DFT (LDA) run on AgGeNO in Pmmn finished: density of states within about 0.2 eV of the Fermi level = 0.168 states/eV per atom
DFT (PBEsol) run on Nb₅Zn in P6̄2m finished: lowest optical phonon at the zone centre (negative if imaginary) = -73.76 cm⁻¹
mBEEF run on SrRh2B2N in I4/mmm, at 5 GPa finished: volume = 12.2 Å³ per atom
EV93 run on Ca₃SrNb₂O₉ in P3̄m1 finished: theoretical band gap = 3.33 eV
HSE12 run on Ti₂CGe in R3m finished: theoretical band gap = 0.00 eV; vs measured: Ti2CGe (P63/mmc): band gap = 0 eV (a metal, no gap)
DFT (r2SCAN) run on wurtzite InN in P63mc, -1.6% uniaxial strain along [11-20] finished: lowest optical phonon at the zone centre (negative if imaginary) = 84.63 cm⁻¹
DFT (r2SCAN) run on Ba₂Zn₄AlGaIn₂ in Amm2 finished: volume = 24.0 Å³ per atom
DFT (r2SCAN) run on MgCu₂Cd in Fm3̄m, at the lattice parameters of MgCu₂In finished: theoretical band gap = 0.00 eV